Computed values

DFT (PBE) gives Sn₂SSe (space group Pmmn) (remark: without LO-TO splitting) a highest optical phonon frequency at Γ of 174 1/cm.
HSE06@PBE gives Ge₃Si₃N₈ (space group R3) a calculated Eg of 4.81 eV.
DFT (r2SCAN) gives Ge2Sn3SiN8 (space group Pm) (+1.5% biaxial strain in the (100) plane) an a of 8.310 Å, a b lattice parameter of 3.264 Å, a length of lattice vector c of 8.562 Å, a crystal density of 5.313 g/cm^3, a mean nearest-neighbor separation of 1.869 Å and a minimum first-shell coordination distance d_min of N of 1.730 Å.
MACE-MPA-0 (machine-learned potential) predicts that orthorhombic PtSi ((010)-plane biaxial strain: -2.25%) has a strain energy per atom of 12.13 meV atom⁻¹ and a direction-averaged in-plane stress σip (positive for tension) of -5.713 GPa.
DFT (PBEsol) gives FeCo (space group R3̄m) (uniaxial [0001] strain of -0.75%) a cell volume per atom of 10.8 A^3/atom. Experimentally, unstrained FeCo (Pm-3m) has a volume of 11.66 Å³/atom (diffraction).
DFT (LDA) predicts that cubic SrTiO3 (space group Pm-3m) (at 5 GPa) has an electron effective mass m* of 0.51 m0. Experiment gives SrTiO3 (Pm-3m) an electron mass of 1.5 mₑ (a cyclotron mass, at a low temperature, by quantum oscillations, on electron-doped single crystals).
PET-MAD-S 1.6 (machine-learned potential) predicts that AlGaInSb₃ (space group P3m1) has a VRH shear modulus G of 25.28 GPa, an isotropic Young's modulus in the Voigt–Reuss–Hill (VRH) scheme of 64.30 GPa, an elastic stiffness c11 of 83.90 GPa, an elastic stiffness c12 of 32.15 GPa, an elastic stiffness c13 of 22.96 GPa and an elastic stiffness c33 of 98.97 GPa.
HSE06@PBE predicts that a two-dimensional structure of In₆TeS₅ (uniaxial strain εxx = -1.5%, x ∥ shortest lattice vector) has a calculated Eg of 2.80 eV.
DFT (PBEsol) predicts that SnSrHf2O6 (space group P4/mmm) has a cell volume per atom of 13.7 A^3/atom.
DFT (PBE) predicts that GaAlIn₂Sb₄ (space group Pm) has a ΔHf of -0.12 eV atom⁻¹.
PET-OMat-S (machine-learned potential) predicts that In₃Ag₂Au₃Pd₄ (space group P3̄m1) (remark: without LO-TO splitting) has a highest optical phonon frequency at Γ of 153 1/cm.
PBE+U gives Cr₂Ni₂SrO₈ (space group P1) a ΔHf of -1.87 eV atom⁻¹.
DFT (PBE) predicts that B2 CuSc has a crystal density of 5.195 g/cm^3, a mean nearest-neighbor separation of 2.824 Å, an a of 3.261 Å and a Cu-site bond length averaged over the 8 nearest neighbours of 2.824 Å. In experiments on it, a = 3.257 Å (experimental lattice constant quoted from earlier work).
DFT (PBE) gives Ag₃Y (space group Fm3̄m) a D(E) averaged from about 0.2 eV below to about 0.2 eV above EF of 0.603 states/eV per atom, an average vF of 6.035 10⁵ m/s, a direction-averaged Drude plasma frequency of 5.596 eV and a directionally averaged resistivity–mean free path product of 11.04 10⁻¹⁶ Ω m².
PET-MAD-S 1.6+D3(BJ) (machine-learned potential) predicts that SnPbBa₂Cl₈ (space group P4mm) has a lowest Γ-point phonon frequency excluding acoustic modes (imaginary reported as negative) of -25.45 1/cm.
DFT (PBE) predicts that TaNbCN (space group P-6) (-0.75% biaxial strain in the (11-20) plane) has a D(E) averaged from about 0.4 eV below to about 0.4 eV above EF of 0.368 states/eV per atom, a strain energy per atom of 2.409 meV atom⁻¹ and a direction-averaged in-plane stress σip (positive for tension) of -4.005 GPa.
DFT (PBE) gives LiC (space group Immm) ((100)-plane biaxial strain: -2.25%) (remark: without LO-TO splitting) a highest optical phonon frequency at Γ of 1902 1/cm. Measurements on unstrained LiC (Immm) find a highest zone-centre phonon of 1872 cm⁻¹ (powder, Raman at room temperature).
PBE0 gives MnO (space group R3̄m) a net magnetization of 0.00 μB per atom.
DFT (r2SCAN) gives pyrochlore Y₂Ge₂O₇ (space group Fd3̄m) (uniaxial [111] strain of +2.4%) an a of 9.965 Å, a crystal density of 5.844 g/cm^3, a mean nearest-neighbor separation of 1.978 Å, a minimum first-shell coordination distance d_min of Ge of 1.902 Å, a first-shell Ge bond distance (max.) of 1.952 Å and a mean strain normal to the load axis of -0.617 %.
r2SCAN+D3(BJ) gives 3R-WS2 (space group R3m) (-0.75% biaxial strain in the (0001) plane) an electron effective mass m* of 0.53 m0.
DFT (LDA) gives MnTa₃S₆ (space group P6₃/mcm) a calculated Eg of 0.00 eV. As measured, MnTa3S6 (P6322) has a band gap of 0 eV (metallic, no gap).
DFT (PBEsol) predicts that Al₂GaN₃ (space group P3m1) has a static relative permittivity of 9.2.
mBJ gives Al₃Ga₃As₅Sb (space group Cm) ((001) biaxial strain, ε∥ = +2%, ε⊥ = 0) a calculated minimum direct band gap of 1.175 eV.
HSE06@PBE predicts that Sn₅S₃Se₇ (space group P3m1) ((0001)-plane biaxial strain: +3%) has a calculated Eg of 1.23 eV.
DFT (PBE) gives PbGa2O4 (space group Cc) (-0.75% biaxial strain in the (001) plane) a cell volume per atom of 15.7 A^3/atom. In experiments on unstrained PbGa2O4 (P1), the volume is 15.07 Å³/atom (diffraction).
DFT (PBE) predicts that K3SbS4 (space group Cmc21) (+1% biaxial strain in the (001) plane) has a cell volume per atom of 31.3 A^3/atom. Experimentally, unstrained K3SbS4 (Cmc21) has a volume of 29.12 Å³/atom (diffraction).
SevenNet-0 (machine-learned potential) predicts that Ir has a polycrystalline longitudinal sound velocity of 4.291 km/s, an aggregate shear-wave velocity VS of 1.719 km/s and an elastic-constant Debye temperature TD of 237.3 K. Measurements on it find a longitudinal speed of sound of 5.444 km/s (298 K, quasi-isotropic), a transverse speed of sound of 3042 m/s (polycrystal, 293 K) and a Debye temperature of 430 K (moderate-temperature value).
PBE+U predicts that Cr₂MnSe₂O₁₀ (space group C2/m) has a maximum spin magnetic moment on a single atom of 4.640 μB.
DFT (PBE) gives ZnCuNaO₂ (space group I4mm) (at a pressure of 7.5 GPa) a D(E) averaged from about 0.2 eV below to about 0.2 eV above EF of 0.149 states/eV per atom.
DFT (PBE) predicts that ZrHfN (space group Cmmm) ((100) biaxial strain, ε∥ = -2.4%, ε⊥ = 0) (remark: doubtful: it includes the strain energy of another functional's geometry) has a strain energy per atom of 55.74 meV atom⁻¹.
DFT (PBE) gives Fe₂MnSi (space group R3̄m) ((112̄0)-plane biaxial strain: -2%) (remark: doubtful) a calculated Eg of 0.00 eV.
PBE+D3(BJ) predicts that a two-dimensional structure of SnGeSeTe (uniaxial ΔL/L0 = -1.6% along the in-plane direction orthogonal to a shortest lattice vector) has a calculated Eg of 0.82 eV.